Simulation summary

r²SCAN+SOC run on BaAlAu2Zn in I-4m2 finished: average volume per atom = 22.8 Å^3/atom
DFT (PBEsol) run on Au2Pt4CdMg5 in I4/mmm, no. 139 finished: average volume per atom = 16.2 Å^3/atom
PET-OMat-S (machine-learned potential) run on Ag2SnGeTe4 in Fmm2 finished: average volume per atom = 33.8 Å^3/atom
r²SCAN+D3(BJ) run on Hg5S2Te3 in R3m, no. 160 finished: average volume per atom = 31.0 Å^3/atom
OFR2 run on Mg2Cd3Se5 in R-3m finished: average volume per atom = 21.5 Å^3/atom
PBEsol+D3(BJ) run on AuKTe in P6_3/mmc, no. 194 finished: average volume per atom = 28.2 Å^3/atom [measured: volume 30.36 Å³/atom (diffraction)]
DFT (PBEsol) run on Er2BiS2 in I4/mmm finished: average volume per atom = 26.3 Å^3/atom
r²SCAN+D3(BJ)-ATM run on A15 Nb3Sn in Pm-3n, +1.6% uniaxial strain along [001] finished: average volume per atom = 18.5 Å^3/atom [measured: unstrained Nb3Sn (Pm-3n): volume 18.42 Å³/atom (diffraction)]
PET-MAD-S 1.6 (machine-learned potential) run on GaInSTe in Pmn2_1, no. 31 (remark: doubtful: it relaxed to a cell whose proportions differ from the given one's by over 8%) finished: average volume per atom = 28.8 Å^3/atom
rev-vdW-DF2 run on NiMnTaTi in F-43m, no. 216, +1% biaxial strain parallel to (001) finished: average volume per atom = 13.8 Å^3/atom
CHGNet 0.3.0 (machine-learned potential) run on Al2Co3Ge2 in Immm, no. 71, +0.5% biaxial strain parallel to (100) finished: average volume per atom = 13.1 Å^3/atom
revTPSS run on CuAu-ordered InCuS2 in P-4m2, no. 115, +1.5% biaxial strain parallel to (110) finished: average volume per atom = 21.6 Å^3/atom [measured: unstrained InCuS2 (I-42d): volume 21.04 Å³/atom (diffraction)]
HSE12s run on AuRaTeF in P4/nmm, no. 129 finished: average volume per atom = 25.9 Å^3/atom
HSE06 hybrid DFT run on L12 PtFe3 in Pm-3m, no. 221, -3% biaxial strain parallel to (111) finished: average volume per atom = 13.2 Å^3/atom [measured: unstrained PtFe3 (Pm-3m): volume 14.49 Å³/atom (diffraction)]
DFT (PBEsol) run on HgS in Pmmn finished: average volume per atom = 27.9 Å^3/atom [measured: HgS (F-43m): volume 25.05 Å³/atom (diffraction)]
MACE-MPA-0 (machine-learned potential) run on Al2Ga2N3As in Cm, no. 8 finished: average volume per atom = 13.9 Å^3/atom
optPBE-vdW run on NbSn2PtSe8 in P2/m finished: average volume per atom = 26.1 Å^3/atom
SOGGA run on Cs2RbAsF6 in Fm-3m finished: average volume per atom = 20.7 Å^3/atom
DFT (PBEsol) run on HgAs2 in Fmmm, no. 69 (remark: doubtful: two programs disagree under PBEsol) finished: average volume per atom = 21.9 Å^3/atom
SevenNet-0 (machine-learned potential) run on Ca3BaO4 in Pm-3m, no. 221 finished: average volume per atom = 16.7 Å^3/atom
HSE06 hybrid DFT run on Au2Sr4AsP in P2/m, no. 10 finished: average volume per atom = 32.8 Å^3/atom
r2SCAN meta-GGA run on InAgSe2 in R-3m, no. 166 finished: average volume per atom = 22.6 Å^3/atom [measured: InAgSe2 (I-42d): volume 27.27 Å³/atom (diffraction)]
vdW-DF3-opt2 run on GaSrN in P4/nmm, no. 129 finished: average volume per atom = 18.5 Å^3/atom
DFT (PBEsol) run on Ru2MoW in P4/mmm, no. 123 finished: average volume per atom = 14.4 Å^3/atom